Simulation summary

r2SCAN predicts that Mg2K2Si2O7 (No. 162) (remark: without LO-TO splitting) has a highest zone-center phonon frequency of 932 cm-1. r2SCANh gives GaSb3O6 (No. 36) (remark: without LO-TO splitting) a highest zone-center phonon frequency of 775 cm-1. an independent-particle absorption spectrum (r2SCAN, shifted to HSE06's gap) predicts that hafnium orthosilicate (No. 141) has a calculated height of the onset of absorption above the band gap of 0.37 eV, a birefringence at 589 nm of 0.057 and a refractive index at 589 nm of 1.88. r2SCAN gives Ti4SnSb (I4mm) a largest atomic moment of 0.68 μB, a magnetisation of 0.00 T, a size of the spin polarisation at Fermi level of 0.00 % and a lead of parallel spins over the best other order of -5 meV per magnetic atom. r2SCAN, quasi-harmonic to first order predicts that GaLaOSe2 (No. 29) has a mean linear thermal expansion at 300 K by r2SCAN of 10.4 10⁻⁶/K, a mean linear thermal expansion from 300 to 1000 K by r2SCAN of 10.9 10⁻⁶/K, a mean Grüneisen parameter at 300 K by r2SCAN of 0.99 and a thermal pressure coefficient at 300 K by r2SCAN of 1.71 MPa/K. r2SCAN+rVV10 predicts that calcium magnesium hydride (CaMg2H6) (No. 123) has a net magnetic moment of 0.0 μB/atom. r2SCAN+U predicts that spinel magnesium orthosilicate has a calculated band gap of 6.0 eV. In the lab, Mg2SiO4 (Pnma) shows an optical gap of 8.4 eV (optical absorption and reflectivity). AMSET without the carriers' screening of phonons (r2SCAN's bands fitted to HSE06's, without spin-orbit coupling) predicts that mercury beryllium selenide (HgBeSe2) (No. 122) (temperature: 600, bands: hse06, carriers: holes, doping: 19) has a mobility of holes at 600 K by AMSET of 7 cm²/(V s), a mobility of holes at 600 K by AMSET along the second-best axis of 7 cm²/(V s), a share of polar phonons in the pure crystal's scattering of holes at 600 K of 97 %, a rate at which polar phonons scatter holes in the pure crystal at 600 K of 291.6 per ps, a mobility with 10¹⁹ holes per cm³ at 600 K by AMSET of 7 cm²/(V s) and a conductivity with 10¹⁹ holes per cm³ at 600 K by AMSET of 11 S/cm. Boltzmann transport with scattering in proportion to the density of states (r2SCAN's bands fitted to HSE06's, with spin-orbit coupling) predicts that Al2GeTe (No. 122) (temperature: 600, bands: hse06, doping: 19) has a Seebeck coefficient with 10¹⁹ electrons per cm³ at 600 K, with scattering in proportion to the density of states of -313 μV/K and a Seebeck coefficient with 10¹⁹ holes per cm³ at 600 K, with scattering in proportion to the density of states of 243 μV/K. G0W0 from r2SCAN predicts that D8m pentatungsten trisilicide has a lifetime of electrons at 2 eV by G0W0 of 6.7 fs, an inelastic mean free path of electrons at 2 eV by G0W0 of 2.5 nm, an inelastic mean free path of electrons at 5 eV by G0W0 of 0.7 nm, a lifetime of holes at 2 eV by G0W0 of 9.0 fs and an inelastic mean free path of holes at 2 eV by G0W0 of 2.5 nm. r2SCAN predicts that NiCoAs2S2 (P21) has a volume of 15 Å³/atom. HSE06 gives chalcopyrite zinc silicon arsenide a calculated band gap of 1.7 eV. Experimentally, it has a band gap of 1.74 eV. r2SCAN+U gives the (01-12) facet of nickel hafnium fluoride (NiHfF6) (No. 148) (remark: may be polar) a surface energy of 1.5 J/m2. r2SCAN+rVV10 predicts that lanthanum mercury oxide (La3HgO) (No. 74) has a density of 8.26 g/cm³, an energy above competing phases of -7 meV/atom, a cohesive energy of 4.76 eV/atom and a states at Fermi level of 0.52 per eV per atom. the Boltzmann equation for a metal (on r2SCAN's electron-phonon coupling, with PBEsol's spin-orbit correction) predicts that CaAuIn (Pnma) has a mean free path of electrons at 300 K of 7.85 nm, a phonon-limited resistivity at 300 K in r2SCAN, with any correction for spin-orbit coupling of 32.28 μΩ cm, a resistivity at 300 K of a square wire 8 nm wide in r2SCAN, with any correction for spin-orbit coupling of 39.6 μΩ cm, a Drude lifetime of the electrons at 300 K in r2SCAN, with any correction for spin-orbit coupling of 12.3 fs, a ratio of the highest to the lowest resistivity by direction in r2SCAN, with any correction for spin-orbit coupling of 2.03 and a phonon-limited resistivity at 300 K along the best direction in r2SCAN, with any correction for spin-orbit coupling of 23.85 μΩ cm. HSEsol gives HgNa2GeTe4 (No. 121) a formation energy of -0.5 eV/atom. Meep, on r2SCAN predicts that scandium iridium germanide (ScIrGe) (No. 62) has a wire-grid extinction ratio at 365 nm of 34.9 dB and a wire-grid transmittance at 365 nm of 64 %. r2SCAN+rVV10 gives tantalum rhodium germanide (TaRhGe) (No. 62) a formation energy of -0.6 eV/atom. r2SCAN+rVV10 gives the (111) facet of cesium yttrium telluride (CsYTe4) (No. 125) a surface energy of 0.4 J/m2. r2SCAN predicts that Li2HgGeO4 (I-42m) has a formation energy of -1.7 eV/atom. r2SCAN+rVV10 predicts that V2Ba3O3S4 (No. 173) has a density of 4.35 g/cm³, an energy above competing phases of -23 meV/atom and a cohesive energy of 5.56 eV/atom. r2SCAN gives the Sc-Ag-In compound ScAg2In4 (No. 123) a bulk modulus of 71 GPa. r2SCAN+rVV10 predicts that Cd4Te3Se (Pmm2) has a bulk modulus of 45 GPa. r2SCAN predicts that Sm3Ge2Si2 (Immm) has a shear modulus of 56 GPa and a Young's modulus of 139 GPa. HSEsol gives Rb2Sb4S7 (No. 14) an electronic permittivity of 6.99, a lowest optical vibration at Γ of -45 cm⁻¹ and a highest vibration at Γ, with the longitudinal shift of 362 cm⁻¹. evGW0 from r2SCAN predicts that orthorhombic zinc silicon nitride has a least direct gap by evGW0 of 5.84 eV. r2SCAN predicts that Ca2BiMnO6 (P21/c) has a bulk modulus of 152 GPa. r2SCAN, on the structure from r2SCAN predicts that SnAs4O12 (No. 60) has an electronic permittivity in r2SCAN of 3.13. r2SCAN, harmonic predicts that sodium silver oxide (NaAg3O2) (No. 72) has a top of the phonon spectrum by r2SCAN of 544 cm⁻¹, a lowest phonon among the waves that double the cell (negative if imaginary) by r2SCAN of 29 cm⁻¹, a ratio of the lowest phonon gap's upper edge to its lower (1 if there is no gap) by r2SCAN of 1.09, a root-mean-square displacement of Ag along one axis at 0 K by r2SCAN of 0.0466 Å, a mean frequency of Ag's vibrations by r2SCAN of 105 cm⁻¹ and a mean force constant of Ag by r2SCAN of 126 N/m. r2SCAN, with a whole hole gives Ga5N3S3 (No. 25) (element: S, hole: whole) a first inflection of the S K edge with a whole hole of 2471.5 eV, a first peak of the S K edge with a whole hole of 2472.4 eV, a cross-section at the first peak of the S K edge with a whole hole of 0.153 Mb and a tallest peak of the S K edge with a whole hole of 2472.4 eV. r2SCAN+rVV10 predicts that osarsite (OsAsS) has a net magnetic moment of 0.0 μB/atom. Boltzmann equation in PET-OMat, on a structure that the potential relaxed and DFT didn't predicts that magnesium nickel oxide (MgNi4O8) (No. 166) (temperature: 300) has a mean width of the phonons, as a share of their frequency, at 300 K by the Boltzmann equation in a learned potential of 0.80 %, a share of the lattice thermal conductivity that is tunnelling between modes at 300 K by the Boltzmann equation in a learned potential of 2.00 %, a share of the heat-carrying phonons' scattering that is by four-phonon collisions at 300 K by the Boltzmann equation in a learned potential of 2.0 % and a free path beyond which half of the heat is carried at 300 K by the Boltzmann equation in a learned potential of 43.1 nm.